Calculated properties

At the r²SCAN+D3(BJ) level, ZrSSe in #164 shows an elastic tensor component C33 of 38.69 GPa, an elastic tensor component C44 of 10.63 GPa and a ν_VRH of 0.221. At the DFT-PBE level, TiSiC2 in P63mc shows an elastic tensor component C33 of 353.9 GPa, an elastic tensor component C44 of 39.44 GPa, a ν_VRH of 0.314, a longitudinal sound velocity v_l (polycrystalline) of 8.930 km/s, a v_t (polycrystal) of 4.648 km/s and a Debye temperature Θ_D from the average sound velocity of 679.5 K. At the BLYP level, wurtzite AlSb shows an elastic tensor component C33 of 96.03 GPa, an elastic tensor component C44 of 23.64 GPa, a ν_VRH of 0.223, an empirically estimated Vickers hardness of 4.329 GPa, a longitudinal sound velocity v_l (polycrystalline) of 4.545 km/s and a v_t (polycrystal) of 2.715 km/s. When AlSb (F-43m) is measured, the Poisson's ratio is 0.268 (isotropic average of measured elastic constants), the Knoop hardness is 4 GPa, the longitudinal speed of sound is 4.91 km/s and the transverse speed of sound is 2.84 km/s. According to GFN1-xTB (tight binding), GeSi3C in #160 has an elastic tensor component C33 of 215.6 GPa and an elastic tensor component C44 of 40.04 GPa. According to PBE+D3(BJ), NaBiSe2 in R-3m has an elastic tensor component C33 of 53.26 GPa, an elastic tensor component C44 of 27.39 GPa, a ν_VRH of 0.248, a longitudinal sound velocity v_l (polycrystalline) of 3.415 km/s, a v_t (polycrystal) of 1.976 km/s and a Debye temperature Θ_D from the average sound velocity of 220.2 K. According to r²SCAN+SOC, Sc2InAlN4 in #123 has an elastic tensor component C33 of 338.5 GPa, an elastic tensor component C44 of 161.1 GPa, a ν_VRH of 0.214, a longitudinal sound velocity v_l (polycrystalline) of 8.568 km/s, a v_t (polycrystal) of 5.168 km/s and a Debye temperature Θ_D from the average sound velocity of 761.9 K. At the DFT-PBE level, hexagonal WO3 in #191 shows an elastic tensor component C33 of 559.1 GPa, an elastic tensor component C44 of 59.07 GPa, a ν_VRH of 0.237, a longitudinal sound velocity v_l (polycrystalline) of 7.229 km/s, a v_t (polycrystal) of 4.243 km/s and a Debye temperature Θ_D from the average sound velocity of 562.9 K. Experimentally, WO3 (phase not stated) has a Debye temperature of 380 K (1 to 55 K, calorimetric, heat capacity). At the DFT-PBEsol level, Sc5GaN6 in #156 (lattice fixed to that of In5GaN6) shows an elastic tensor component C33 of 152.7 GPa, an elastic tensor component C44 of 53.85 GPa, a ν_VRH of 0.285, a longitudinal sound velocity v_l (polycrystalline) of 7.136 km/s, a v_t (polycrystal) of 3.915 km/s and a Debye temperature Θ_D from the average sound velocity of 529.3 K. At the DFT-PBEsol level, TaNbRu6 in #123 shows an elastic tensor component C33 of 434.9 GPa, an elastic tensor component C44 of 190.6 GPa, a ν_VRH of 0.290, a longitudinal sound velocity v_l (polycrystalline) of 6.245 km/s, a v_t (polycrystal) of 3.394 km/s and a Debye temperature Θ_D from the average sound velocity of 464.5 K. At the DFT-PBEsol level, CdZn5O6 in P3m1 (on the lattice of MgZn5O6) shows an elastic tensor component C33 of 221.1 GPa, an elastic tensor component C44 of 9.80 GPa, a ν_VRH of 0.445, a longitudinal sound velocity v_l (polycrystalline) of 5.556 km/s, a v_t (polycrystal) of 1.750 km/s and a Debye temperature Θ_D from the average sound velocity of 260.6 K. According to DFT-PBEsol, NbN in I41md has an elastic tensor component C33 of 654.8 GPa, an elastic tensor component C44 of 227.8 GPa, a ν_VRH of 0.204, a longitudinal sound velocity v_l (polycrystalline) of 8.982 km/s, a v_t (polycrystal) of 5.477 km/s and a Debye temperature Θ_D from the average sound velocity of 818.5 K. When NbN (hexagonal epsilon-NbN, P63/mmc) is measured, the Poisson's ratio is 0.272 (ceramic, 300 K, ultrasonic interferometry), the longitudinal speed of sound is 8.77 km/s (ceramic, 300 K, ultrasonic interferometry), the transverse speed of sound is 4.91 km/s (ceramic, 300 K, ultrasonic interferometry) and the Debye temperature is 738 K (ceramic, 300 K, from elastic constants, ultrasonic interferometry). At the PBE+D3(BJ) level, Mg2AsCl in #156 shows an elastic tensor component C33 of 95.04 GPa and an elastic tensor component C44 of 10.08 GPa.